Experimentally, ErAuPb (F-43m) has a volume of 25.00 Å³/atom (diffraction). At the r²SCAN level, half-Heusler ErAuPb shows a volume of 25.5 A^3/atom.
According to r²SCAN with spin–orbit coupling, RbK2CrF8 [P2/m] has an anisotropy constant K of 0.0051 MJ/m³ and a magnetic anisotropy energy (MAE) of 0.0062 meV per magnetic atom.